Calculated properties

When La2ZrTaGe2 [#71] is calculated with hybrid DFT (HSE06), the bulk modulus B_0 is 58 GPa. When B3N2P [#119] (+4.5% uniaxial strain along [100], other dimensions held) is calculated with DFT (PBEsol), the theoretical band gap is 0.94 eV. We ran r2SCANh on BaAgBiS3 [#11] and found that its theoretical band gap is 1.94 eV. When Rb2PdSeS [C2/m] is calculated with DFT (PBEsol) (remark: doubtful), the average electron effective mass is 0.66 m_e. When ZrSn2S4Se2 [#8] (+0.75% biaxial strain in the (010) plane) is calculated with r2SCAN+D3(BJ), the atomic volume is 24.6 Å^3/atom. When NaAgPtH6 [#149] is calculated with M06-SX, the theoretical direct band gap is 4.239 eV. When WNbS2Se2 [#160] is calculated with rVV10, the mean density of states in a window of roughly ±0.2 eV centred on E_F is 0.506 states/eV per atom, the G_VRH is 29.88 GPa, the polycrystalline Young's modulus (Hill) is 75.41 GPa, the elastic tensor component C11 is 172.5 GPa, the elastic tensor component C12 is 49.56 GPa and the elastic tensor component C13 is 15.13 GPa. We ran HISS on Mg2LiInS4 [I-42m] and found that its theoretical band gap is 4.33 eV. We ran DFT (PBEsol) on HfPbO4 [#47] (on the lattice of HfSnO4) and found that its theoretical direct band gap is 0.964 eV. We ran DFT (r2SCAN) on antifluorite Mg2Ge and found that its wavenumber of the lowest-lying optical phonon at the Brillouin zone centre (negative if imaginary) is 220.2 cm-1. When TaNb3V4Al4 [#25] (-0.5% biaxial strain in the (001) plane) is calculated with DFT (PBEsol), the atomic volume is 15.1 Å^3/atom. When NiO2F [#20] is calculated with TM, the mean density of states in a window of roughly ±0.2 eV centred on E_F is 0.534 states/eV per atom. We ran r2SCAN+D3(BJ)+SOC on Ga3Al2Sb5 [I-4m2] and found that its atomic volume is 28.7 Å^3/atom. We ran hybrid DFT (HSE06) on WRu2Li [#225] and found that its theoretical band gap is 0.00 eV. When Zn2SSe [P3m1] (+2.25% uniaxial strain along [0001], other dimensions held) is calculated with DFT (r2SCAN), the theoretical direct band gap is 1.917 eV. Measurements on unstrained CsPbCO3F (P-6m2) find a highest zone-centre phonon of 1407 cm⁻¹ (vibrational spectroscopy). When CsPbCO3F [P-6m2] (+1% biaxial strain in the (0001) plane) is calculated with DFT (PBEsol) (remark: without LO-TO splitting), the highest phonon wavenumber at q = 0 (without LO–TO splitting) is 1406 cm-1. When BeCd2O3 [#44] is calculated with DFT (PBEsol) (remark: without LO-TO splitting), the highest phonon wavenumber at q = 0 (without LO–TO splitting) is 748 cm-1. In the lab, MnO (Fm-3m) shows a density of 5.46 g/cm³ (298 K). We ran DFT (PBEsol) on MnO [R3m] and found that its mass density is 4.858 g/cm^3, its mean distance to the closest neighbouring atom is 1.927 Å, its unit-cell edge length a is 3.355 Å, its c is 7.464 Å and its mean distance d_avg of the 4 nearest atoms from the Mn site is 1.994 Å. When CoSb2 [#140] is calculated with LDA (VWN), the mean density of states in a window of roughly ±0.2 eV centred on E_F is 0.855 states/eV per atom. When Li3Te2 [#99] is calculated with SCAN, the formation energy per atom is -0.80 eV per atom. When CaIn2O4 [#63] is calculated with rev-vdW-DF2 (remark: doubtful: it includes the strain energy of another functional's geometry), the formation energy per atom is -2.18 eV per atom. When BeZnGe2As4 [#82] is calculated with SevenNet-l3i5+D3(BJ) (machine-learned potential), the elastic tensor component C44 is 32.01 GPa, the Poisson's ratio (Voigt–Reuss–Hill average) is 0.346, the longitudinal wave velocity of the polycrystalline aggregate is 4.599 km/s, the polycrystalline transverse sound velocity is 2.230 km/s and the θ_D from elastic constants is 270.2 K. We ran DFT (r2SCAN) on CoPt2Pd2 [#107] and found that its wavenumber of the lowest-lying optical phonon at the Brillouin zone centre (negative if imaginary) is 65.01 cm-1. We ran DFT (r2SCAN) on ScZr2MgN [P4/mmm] (+1.6% biaxial strain in the (001) plane) and found that its wavenumber of the lowest-lying optical phonon at the Brillouin zone centre (negative if imaginary) is 178.8 cm-1. When Bi2O2Se [I4/mmm] (+1.5% shear strain between [001] and [110]) is calculated with hybrid DFT (HSE06), the theoretical band gap is 1.14 eV. When GaAl2P3 [Imm2] is calculated with hybrid DFT (HSE06), the theoretical band gap is 2.30 eV. When BaAu2In2 [I4/mmm] is calculated with DFT (r2SCAN) (remark: without LO-TO splitting), the highest phonon wavenumber at q = 0 (without LO–TO splitting) is 135 cm-1. When BaSr2CaSeS3 [Pm] is calculated with DFT (PBEsol), the static dielectric constant κ is 14.3. When CuAgHgSnSe4 [#82] is calculated with DFT (PBEsol), the G_VRH is 16.88 GPa, the polycrystalline Young's modulus (Hill) is 46.16 GPa, the ω_max(Γ) of the simulation cell is 220.0 cm-1, the formation energy referenced to the I-42m phases of Cu2HgSnSe4 and Ag2HgSnSe4 is -2.606 meV atom⁻¹, the Poisson's ratio (Voigt–Reuss–Hill average) is 0.367 and the longitudinal wave velocity of the polycrystalline aggregate is 3.514 km/s. When Sn3Ge4C [#156] is calculated with DFT (r2SCAN), the mean density of states in a window of roughly ±0.2 eV centred on E_F is 0.116 states/eV per atom. In experiments on NaNiO2 (monoclinic Jahn-Teller distorted layered structure, C2/m), the ordered moment is 1 μB (powder, for Ni, neutron diffraction). We ran DFT (PBEsol) on NaNiO2 [P21/c] and found that its mean density of states in a window of roughly ±0.4 eV centred on E_F is 0.320 states/eV per atom, its degree of spin polarisation around E_F is 70.88 % and its maximum local spin moment is 0.721 μB. When ZrSe3 [P21/m] (-1% uniaxial strain along [010]) is calculated with r2SCAN+rVV10, the theoretical direct band gap is 0.802 eV.